Computed values

BaCaCuAg in Amm2 by WC => average DOS within approximately ±0.2 eV of the Fermi level 0.649 states/eV per atom, average vF 4.309 10⁵ m/s
Bi2InO4F in C2/m by B1WC => calculated min. direct gap 3.413 eV
PbZn₄SeTe₄ in R3m, in the CdZn₄SeTe₄ lattice by HSE06 => calculated min. direct gap 1.475 eV
Hf₂Au₃Li in P4mm by OFR2 => calculated E_gap 0.0 eV
YAl in Cmcm by PBEsol => crystallographic density Dx 4.037 g/cm^3, average nearest-neighbor distance ⟨dNN⟩ 2.883 Å, lattice parameter a 3.733 Å, cell length b 11.56 Å, length of lattice vector c 4.416 Å, avg. NN distance at the Al site (2 neighbors) 2.707 Å; vs experimental value: density = 3.921 g/cm³ (X-ray density), a = 3.884, b = 11.522, c = 4.385 Å (on the paper's own axes)
BiTaS4 in I41/a by HSE06 => ΔHf -0.5 eV/atom
WZrS₂Se₂ in P3m1, (0001)-plane biaxial strain: +0.8% by r2SCAN+rVV10 => lowest zone-center optical phonon frequency (negative if imaginary) 21.16 cm⁻¹
CuAlCl₄ in I-4 by PBEsol0 => lowest zone-center optical phonon frequency (negative if imaginary) 55.75 cm⁻¹